Simulation summary

Q: What does r²SCAN+rVV10 give for AgCdSb (F-43m)?
A: The bulk modulus is 72 GPa.

Q: What does r²SCAN give for tetragonal HfY<sub>4</sub>N<sub>5</sub> (I4/m)?
A: The density is 7.23 g/cm³, the energy above competing phases is 13 meV/atom, the cohesive energy is 6.66 eV/atom and the states at Fermi level is 0.14 per eV per atom.

Q: What does r²SCAN give for hexagonal Os<sub>3</sub>Co (P6<sub>3</sub>/mmc)?
A: The shear modulus is 212 GPa and the Young's modulus is 539 GPa.

Q: What does r²SCAN give for Pt7Cu (Fm-3m)?
A: The calculated band gap is 0.00 eV.

Q: What does r²SCAN give for trigonal Al<sub>4</sub>ThC<sub>4</sub> (P-3m1)?
A: The calculated band gap is 0.00 eV.

Q: What does r²SCAN give for the (001) face of orthorhombic Th<sub>2</sub>Si<sub>3</sub> (Imm2)?
A: The adsorption energy of whole H2 in r2SCAN is -0.13 eV.

Task: estimate the r²SCAN result for the (111) face of tetragonal Fe<sub>4</sub>MnSiB<sub>2</sub> (I4/mcm).
Answer: surface energy 2.46 J/m²

Q: What does DFT-LDA give for the (111) surface of orthorhombic PtSi (Pnma)?
A: The surface energy is 1.58 J/m².

Task: estimate the r²SCAN result for tetragonal LaC2 (I4/mmm).
Answer: surface energy of the lowest termination of the easiest face 0.64 J/m² and work function of the lowest termination of the easiest face 2.21 eV

Q: What does HSE give for cubic Zn<sub>2</sub>Ge<sub>3</sub>O<sub>8</sub> (P4<sub>3</sub>32)?
A: The calculated least direct gap is 4.63 eV and the calculated band gap with spin-orbit coupling is 4.58 eV.

Task: estimate the r²SCAN+rVV10 result for CaTe3O8 (C2/c).
Answer: volume 13.2 Å³ per atom
Measurements on it find a volume of 13.37 Å³/atom (diffraction).

Task: estimate the r²SCAN result for MgCdSe2 (P-4m2) (temperature: 300, carriers: electrons, doping: 19).
Answer: mobility of electrons at 300 K by AMSET along the second-best axis 210 cm²/(V s), share of polar phonons in the pure crystal's scattering of electrons at 300 K 94 %, rate at which polar phonons scatter electrons in the pure crystal at 300 K 45.5 per ps, mobility with 10¹⁹ electrons per cm³ at 300 K by AMSET 230 cm²/(V s), conductivity with 10¹⁹ electrons per cm³ at 300 K by AMSET 368 S/cm and peak power factor with electrons at 300 K by AMSET along the best axis 5.0 μW/(cm K²)

Q: What does PBE0 give for rhombohedral Nb<sub>7</sub>RuLi<sub>24</sub>O<sub>32</sub> (R3m) (remark: the magnetic order is undecided)?
A: The largest atomic moment is 1.53 μB and the magnetisation is 0.06 T.

Q: What does evGW0 from r²SCAN give for chalcopyrite magnesium germanium phosphide?
A: The least direct gap by evGW0 is 2.39 eV.
As measured, MgGeP2 (sphalerite, F-43m) has a band gap of 2.0 eV.

Task: estimate the GGA-PBEsol result for triclinic Al<sub>12</sub>Fe<sub>7</sub> (P-1).
Answer: volume 13.1 Å³ per atom

Task: estimate the r²SCAN result for a neutral N vacancy (VN) in cubic Ti<sub>3</sub>HfN<sub>4</sub> (Pm-3m) (N-rich).
Answer: defect formation energy 2.80 eV

Q: What does r²SCAN+U give for monoclinic Co<sub>7</sub>CdB<sub>16</sub>O<sub>32</sub> (C2)?
A: The density is 4.46 g/cm³ and the energy above competing phases is 56 meV/atom.

Q: What does G₀W₀@r²SCAN, with spin-orbit coupling where it matters, at 300 K give for monoclinic Al<sub>3</sub>SiCN<sub>3</sub> (Pm) (start: r²SCAN, carriers: electrons)?
A: The density-of-states mass of the electrons by G0W0 is 0.65 mₑ.

Q: What does r²SCAN+rVV10 give for tetragonal Ba<sub>9</sub>Ge<sub>4</sub>O (I4/m)?
A: The volume is 35.5 Å³ per atom.

Q: What does r²SCAN+rVV10 give for rhombohedral MgHfB<sub>2</sub>O<sub>6</sub> (R-3)?
A: The calculated band gap is 5.52 eV.

Task: estimate the r²SCAN result for monoclinic Co<sub>4</sub>Mn<sub>4</sub>GeSi<sub>3</sub> (Pm).
Answer: energy of formation -0.40 eV per atom

Q: What does r²SCAN give for the (012) face of orthorhombic WYN<sub>2</sub> (Pnma)?
A: The work function is 3.70 eV.

Task: estimate the r²SCAN result for the (11-23) face of trigonal Ti<sub>9</sub>C<sub>2</sub>N<sub>4</sub> (P-3c1).
Answer: work function 3.96 eV

Q: What does r²SCAN give for interstitial N in ScNbP (Pnma)?
A: The binding energy of one added N atom is 0.74 eV, the volume that one added N atom takes up is 8.8 Å³ and the change of the cell's net moment with one N atom added is 0.00 μB.

Task: estimate the r²SCAN, against HSE06's band edges result for Sn on the S site (SnS) in 2H β-copper thiocyanate.
Answer: defect's donor level, below the conduction-band bottom 2.35 eV, defect's acceptor level, above the valence-band top 1.99 eV and defect's deepest level, from the nearer band edge 1.21 eV

Q: What does r²SCAN+rVV10 give for MgCd3Te4 (Amm2)?
A: The calculated band gap is 1.51 eV.

Q: What does r²SCAN give for the (311) face of cubic Laves phase Pt<sub>2</sub>Sr?
A: The surface energy is 1.20 J/m².

Task: estimate the r²SCAN result for BiTeSe (C2/m).
Answer: energy of the cheapest swap of two unlike atoms 1.34 eV

Q: What does HSE give for Ba4Nb2O9 (P63/m)?
A: The volume is 17.6 Å³ per atom.

Q: What does an optimally tuned hybrid (PBE-based, with a spin-orbit correction) give for Ba2Cu2S3 (C2/m)?
A: The calculated excess of the least direct gap over the band gap, by the optimally tuned hybrid is 0.43 eV.

Task: estimate the r²SCAN+rVV10 result for tetragonal hafnium silicon selenide (P4/nmm).
Answer: volume 18.0 Å³ per atom
Experiment gives it a volume of 18.27 Å³/atom (diffraction).

Q: What does DD-r²SCANH with spin-orbit coupling give for tetragonal ZnLi<sub>2</sub>SiS<sub>4</sub> (I-4)?
A: The excess of the least direct gap over the band gap by DD-r2SCANH is 0.08 eV.